Computed values

Pt2S2SeTe (P21/m), Cl substituting for S (site 1 of 2), 1 in 8
functional: r2SCAN+D3(BJ)
lattice constant a: 5.296 Å
lattice constant b: 3.725 Å
lattice constant c: 12.87 Å
mean distance from the doped site to its 3 nearest neighbours: 2.579 Å
change in volume per atom: -0.265 %

monoclinic UPb2TeO8 (P2_1/c, No. 14)
functional: HSE06
lattice constant a: 5.798 Å
lattice constant b: 7.839 Å
lattice constant c: 7.970 Å
density: 8.324 g/cm³
mean distance to the nearest neighbour: 1.967 Å
β of the conventional cell: 90.02 °
observed: a = 5.742, b = 7.789, c = 7.928 Å (296 K, X-ray diffraction, on the paper's own axes)

rhombohedral LiNi2IO6 (R3, No. 146)
functional: r²SCAN
lattice constant a: 5.090 Å
lattice constant c: 13.93 Å

rhombohedral V6AlN (R-3, No. 148)
functional: r²SCAN
lattice constant a: 7.276 Å
lattice constant c: 6.628 Å
density: 5.682 g/cm³
mean distance to the nearest neighbour: 2.065 Å
mean distance from Al to its 12 nearest neighbours: 2.696 Å

tetragonal Ga2Te5 (I4/m, No. 87), rhodium replacing gallium (Rh_Ga), 1 in every 8 substituted
functional: r²SCAN
lattice constant a: 8.051 Å
lattice constant c: 6.990 Å
mean distance from the doped site to its 4 nearest neighbours: 2.586 Å
change in volume per atom: -1.138 %

cubic Se (Pm-3m, No. 221), substitutional bromine dopant (Br_Se), 1 in every 32 substituted
functional: r²SCAN
lattice constant a: 2.825 Å
mean distance from the doped site to its 6 nearest neighbours: 2.995 Å
change in volume per atom: 1.100 %

tetragonal Cd4S3Te (P-4m2, No. 115), antimony replacing sulfur (Sb_S) (site 2 of 2), 1 in every 12 substituted
functional: r²SCAN
lattice constant a: 4.287 Å
lattice constant c: 12.26 Å
mean distance from the doped site to its 4 nearest neighbours: 2.750 Å
change in volume per atom: 1.973 %

monoclinic Cu2InSeS2 (Cc, No. 9)
functional: r²SCAN
lattice constant a: 6.779 Å
lattice constant b: 11.66 Å
lattice constant c: 6.743 Å
density: 5.115 g/cm³
mean distance to the nearest neighbour: 2.324 Å
β of the conventional cell: 110.3 °

MgZr9In2 (P4/mmm), Ca substituting for Mg, 1 in 4
functional: r²SCAN
lattice constant a: 4.490 Å
lattice constant c: 13.45 Å
mean distance from the doped site to its 12 nearest neighbours: 3.250 Å
change in volume per atom: 1.113 %

orthorhombic SrTiSi2O7 (Cmcm, No. 63), antimony replacing silicon (Sb_Si), 1 in every 8 substituted
functional: HSE06
lattice constant a: 5.361 Å
lattice constant b: 14.60 Å
lattice constant c: 7.160 Å
mean distance from the doped site to its 4 nearest neighbours: 1.949 Å
change in volume per atom: 1.295 %

tetragonal NaAg2AsO4 (I-42m, No. 121)
functional: HSE06
lattice constant a: 4.959 Å
lattice constant c: 9.996 Å
density: 5.103 g/cm³
mean distance to the nearest neighbour: 1.938 Å
shortest distance between two atoms: 1.692 Å

orthorhombic CaScCuSe3 (Cmcm, No. 63), zinc replacing copper (Zn_Cu), 1 in every 6 substituted
functional: r²SCAN
lattice constant a: 3.894 Å
lattice constant b: 13.10 Å
lattice constant c: 10.23 Å
mean distance from the doped site to its 4 nearest neighbours: 2.414 Å
change in volume per atom: 0.800 %

monoclinic HfMo2O8 (C2/m, No. 12)
functional: r2SCAN+D3(BJ)
lattice constant a: 9.710 Å
lattice constant b: 5.975 Å
lattice constant c: 5.477 Å
density: 5.222 g/cm³
mean distance to the nearest neighbour: 1.787 Å
mean distance from Hf to its 6 nearest neighbours: 2.055 Å

orthorhombic La2PdSi3 (Fmmm, No. 69)
functional: r²SCAN
lattice constant a: 8.333 Å
lattice constant b: 8.829 Å
lattice constant c: 14.39 Å

orthorhombic CaNi3Ag2 (Cmmm, No. 65)
functional: r²SCAN
lattice constant a: 5.076 Å
lattice constant b: 8.802 Å
lattice constant c: 4.296 Å
density: 7.474 g/cm³
mean distance to the nearest neighbour: 2.625 Å
mean distance from Ag to its 6 nearest neighbours: 2.600 Å

tetragonal ZrTiAg (I4mm, No. 107)
functional: r²SCAN
lattice constant a: 3.127 Å
lattice constant c: 11.75 Å
density: 7.140 g/cm³
mean distance to the nearest neighbour: 2.867 Å
shortest distance between two atoms: 2.822 Å

tetragonal RhZn2Ga (P4/mmm, No. 123), cobalt replacing rhodium (Co_Rh), 1 in every 8 substituted
functional: r²SCAN
lattice constant a: 3.739 Å
lattice constant c: 3.895 Å
mean distance from the doped site to its 12 nearest neighbours: 2.624 Å
change in volume per atom: -0.807 %

CuAl2-type AgIn2
functional: r²SCAN
lattice constant a: 6.832 Å
lattice constant c: 5.791 Å
observed: a = 6.87, c = 5.6 Å (γ, CuAl2 type (C16))

GaAl3BAs5 (R3m)
functional: HSE06
lattice constant a: 3.898 Å
lattice constant c: 48.07 Å
density: 4.221 g/cm³
mean distance to the nearest neighbour: 2.338 Å
shortest distance between two atoms: 2.063 Å

rhombohedral ScIn3S6 (R3, No. 146), titanium replacing indium (Ti_In) (site 1 of 3), 1 in every 12 substituted
functional: r²SCAN
lattice constant a: 6.553 Å
lattice constant c: 17.62 Å
mean distance from the doped site to its 6 nearest neighbours: 2.515 Å
change in volume per atom: -0.929 %

chalcopyrite ZnGeP2 (I-42d), In substituting for Zn, 1 in 10
functional: r²SCAN
lattice constant a: 5.471 Å
lattice constant c: 10.80 Å
mean distance from the doped site to its 4 nearest neighbours: 2.525 Å
change in volume per atom: 1.591 %

hcp Ru (P6_3/mmc, No. 194), substitutional iridium dopant (Ir_Ru), 1 in every 36 substituted
functional: r²SCAN
lattice constant a: 2.704 Å
lattice constant c: 4.265 Å
mean distance from the doped site to its 12 nearest neighbours: 2.682 Å
change in volume per atom: 0.139 %

orthorhombic La2Ni4GeP3 (Cmm2, No. 35)
functional: r²SCAN
lattice constant a: 5.705 Å
lattice constant b: 5.708 Å
lattice constant c: 9.779 Å

CrPt5 (Amm2), Mn substituting for Cr, 1 in 6
functional: PBEsol
lattice constant a: 4.538 Å
lattice constant b: 8.203 Å
lattice constant c: 4.736 Å
mean distance from the doped site to its 12 nearest neighbours: 2.755 Å
change in volume per atom: 0.130 %